* WRu3IrSi5 [P4mm, #99]: PBEsol (remark: without LO-TO splitting) highest optical phonon frequency at Γ 451 cm^-1
* Sn2BiAsSe2S3 [Cm, #8]: PET-OMat-S (machine-learned potential) (remark: without LO-TO splitting) highest optical phonon frequency at Γ 313 cm^-1
* Pt3Zn4 [R-3m, #166]: SevenNet-l3i5 (machine-learned potential) (remark: without LO-TO splitting) highest optical phonon frequency at Γ 209 cm^-1
* CS2 [Pnma, #62], at 1 GPa: HSE06+D3 (remark: without LO-TO splitting) highest optical phonon frequency at Γ 1576 cm^-1 [experiment: CS2 (Cmce) at ambient pressure: highest zone-centre phonon = 1530 cm⁻¹ (ATR infrared)]
* C30H32N2O2 [P-1], at 3 GPa: HSE06+D3(BJ) (remark: doubtful: the cell isn't fully relaxed; without LO-TO splitting) highest optical phonon frequency at Γ 3245 cm^-1
* C2H3N [P21/c, #14]: vdW-DF2 (remark: without LO-TO splitting) highest optical phonon frequency at Γ 3038 cm^-1 [experiment: highest zone-centre phonon = 3000 cm⁻¹ (81 K, infrared transmission)]
* C5H5Br5 [P21/c, #14], at 4 GPa: rVV10 (remark: without LO-TO splitting) highest optical phonon frequency at Γ 3083 cm^-1
* TiMoRuIr5 [Pmm2, #25]: PET-OMAD-S (machine-learned potential) (remark: without LO-TO splitting) highest optical phonon frequency at Γ 260 cm^-1
* SnSi6C3Ge4 [R3m]: PET-MAD-S 1.6 (machine-learned potential) (remark: without LO-TO splitting) highest optical phonon frequency at Γ 815 cm^-1
* LaCoIrAsP [C222, #21]: PET-OMat-S (machine-learned potential) (remark: without LO-TO splitting) highest optical phonon frequency at Γ 381 cm^-1
* Cd3Mg2Se4Te [Imm2]: PBEsol (remark: without LO-TO splitting) highest optical phonon frequency at Γ 284 cm^-1
* CsBiH [C2/m, #12]: PET-MAD-S 1.6 (machine-learned potential) (remark: without LO-TO splitting) highest optical phonon frequency at Γ 1653 cm^-1
* C3H5AuIN [P21/m, #11]: SevenNet-l3i5+D3(BJ) (machine-learned potential) (remark: doubtful: it relaxed to a cell whose proportions differ from the given one's by over 8%; without LO-TO splitting) highest optical phonon frequency at Γ 2972 cm^-1
* Ta3Pt4Cu [Pmmm, #47]: MACE-MPA-0 (machine-learned potential) (remark: without LO-TO splitting) highest optical phonon frequency at Γ 164 cm^-1
* CsPdO6Cl [P312, #149]: PBEsol (remark: without LO-TO splitting) highest optical phonon frequency at Γ 706 cm^-1
* CTe2 [Pbcn]: PET-MAD-S 1.6+D3(BJ) (machine-learned potential) (remark: without LO-TO splitting) highest optical phonon frequency at Γ 1097 cm^-1